In$_2$Te$_3$Zr (010) (C2/m), thickness t = 6.4 Å | PBEsol | theoretical E$_{gap}$: 0.00 eV
Ta2V2Si4AsP3 (I4mm) | r²SCAN | D$_{calc}$: 7.135 g cm⁻³ | average nearest-neighbor distance: 2.506 Å | a: 4.793 Å | lattice constant c: 15.07 Å | mean As–neighbor distance (9 nearest neighbors): 2.732 Å | mean P–neighbor distance (9 nearest neighbors): 2.728 Å
hcp Al | PBEsol | mean density of states in a window of roughly ±0.4 eV centred on E$_F$: 0.424 states/eV per atom
HfZn$_8$ (I4/mmm) | HSE06 | mean density of states in a window of roughly ±0.4 eV centred on E$_F$: 0.302 states/eV per atom
Y5AgSe2S2 (C2/m) | v2-sregTM | mean density of states in a window of roughly ±0.4 eV centred on E$_F$: 0.497 states/eV per atom
Hf$_3$IrRu$_2$ (P4/mmm), neutral antisite Ru on the Ir sublattice, 24 atoms per supercell | r²SCAN | mean density of states in a window of roughly ±0.4 eV centred on E$_F$: 0.473 states/eV per atom
Nb$_4$Si$_3$Ta (101) (I4/mcm), thickness t = 9.0 Å | BEEF-vdW | mean density of states in a window of roughly ±0.2 eV centred on E$_F$: 0.647 states/eV per atom
ordered MgTa$_2$Se$_{1.5}$S$_{2.5}$ (Pm) | r²SCAN | D$_{calc}$: 7.314 g cm⁻³ | average nearest-neighbor distance: 2.502 Å | a: 5.846 Å | lattice constant b: 3.423 Å | lattice constant c: 13.27 Å | angle between the a and c axes of the conventional cell: 90.96 degrees
MoO$_6$Rh$_2$ (P4$_2$/mnm), neutral O self-interstitial, 36 atoms per supercell | r²SCAN | mean density of states in a window of roughly ±0.4 eV centred on E$_F$: 0.296 states/eV per atom
In$_2$Te (Cmcm) | PBEsol | a: 4.305 Å | lattice constant b: 7.487 Å | lattice constant c: 11.26 Å | D$_{calc}$: 6.541 g cm⁻³ | average nearest-neighbor distance: 3.110 Å | mean In–neighbor distance (6 nearest neighbors): 3.121 Å [experiment: In2Te (phase not stated): density 6.47 g/cm³]
orthorhombic Pt$_3$Si (100), thickness t = 11.0 Å | r²SCAN | γ$_{surf}$: 1.75 J m-2
Al$_3$PdZr$_2$ (R-3m), substitutional Ta impurity at the Zr site, site fraction 1/8 | rVV10 | mean density of states in a window of roughly ±0.4 eV centred on E$_F$: 0.852 states/eV per atom
CoCu$_2$O$_2$Se$_2$Sr$_2$ (100) (I4/mmm), thickness t = 7.8 Å | PBEsol+DMFT | theoretical E$_{gap}$: 0.00 eV
Ca3SiO (Pm-3m), Ge substituting for Si, 1 in 7 | HSE06 | theoretical largest energy gap near the Fermi level: 0.469 eV | theoretical highest occupied to lowest unoccupied eigenvalue gap: 0.469 eV [experiment: undoped Ca3SiO (Pnma): band gap 0.87 eV (powder, diffuse reflectance)]
Hf$_2$NbS$_{10}$Zr$_2$ (P3m1), substitutional Se impurity at the S site (site 4 of 10), site fraction 1/30 | rVV10 | substitution energy E$_{sub}$: 0.64 eV
In$_2$Na$_2$S$_6$Si (Cc), neutral vacant Na site (5-fold site), 44 atoms per supercell | r2SCAN+D3(BJ) | net spin magnetisation per cell: 1 μB | maximum site-projected spin moment: 0.360 μB
Ag$_7$Cu$_3$ (P4/mmm) | r²SCAN | volume per atom: 15.6 Å³/atom
Ba$_2$MnPt$_3$Sn$_4$ (P-4m2), neutral antisite Mn on the Pt sublattice (5-fold site), 30 atoms per supercell | r²SCAN | mean density of states in a window of roughly ±0.4 eV centred on E$_F$: 0.479 states/eV per atom | degree of spin polarisation around E$_F$: -2.06 % | net spin magnetisation per cell: 15.89 μB | maximum site-projected spin moment: 4.186 μB
BaMg2Ge2, (100) film, about 9 Å thick | vdW-DF3-opt2 | work function Φ: 3.37 eV
orthorhombic CoLa$_2$O$_4$ (Cmce), substitutional P impurity at the O site (6-fold site), site fraction 1/16 | HSE03 | maximum site-projected spin moment: 2.606 μB
Ru3RhAl4 (I4/mmm), neutral Rh vacancy, 40-atom cell, from the pure elements | PET-OMAD-S (machine-learned potential) | formation energy: 2.66 eV
ZrTi3V2Si6 (Pm), neutral Ti vacancy (next to 8 Si, 2 Ti and 2 V), 24-atom cell | r2SCAN+SOC | mean density of states in a window of roughly ±0.4 eV centred on E$_F$: 0.620 states/eV per atom
MgSc3Ni8 (Cm), Pd substituting for Ni (site 1 of 4), 1 in 24 | PBEsol | substitution energy E$_{sub}$: -0.30 eV
LaIrZn (P-6m2), (11-20) surface, 4.3 Å film | r²SCAN | γ$_{surf}$: 0.89 J m-2
Sb$_2$SiV$_4$ (101) (I4/mcm), thickness t = 4.2 Å | HSE06 (remark: doubtful: it includes the strain energy of another functional's geometry) | γ$_{surf}$: 1.42 J m-2
IO$_4$Rb (I4$_1$/a) | r²SCAN (remark: doubtful: two programs disagree under PBEsol) | theoretical E$_{gap}$: 3.26 eV
SSe$_2$Sr$_3$ (11-20) (P-3m1), thickness t = 10.8 Å | r²SCAN | γ$_{surf}$: 0.85 J m-2
Ca2Pt2In3Sn (Cm), Na substituting for Ca (next to 8 In, 3 Pt and 2 Sn), 1 in 8 | HSE06 | mean density of states in a window of roughly ±0.4 eV centred on E$_F$: 0.309 states/eV per atom
ordered Mg$_{0.4}$Zn$_{0.6}$S (100) (Imm2), thickness t = 7.7 Å | LDA (remark: doubtful: it includes the strain energy of another functional's geometry) | γ$_{surf}$: 0.67 J m-2
CaGa$_2$Pt$_2$Sc (11-20) (P-3m1), thickness t = 4.4 Å | r²SCAN | theoretical E$_{gap}$: 0.00 eV
Al$_2$CO (P-4m2), substitutional N impurity at the C site, site fraction 1/8 | HSE06 (remark: doubtful) | net spin magnetisation per cell: 0.500 μB | maximum site-projected spin moment: 0.008 μB
GaNaO$_2$ (I-42d) | r²SCAN | volume per atom: 12.9 Å³/atom [experiment: GaNaO2 (Pna21): volume 13.12 Å³/atom (diffraction)]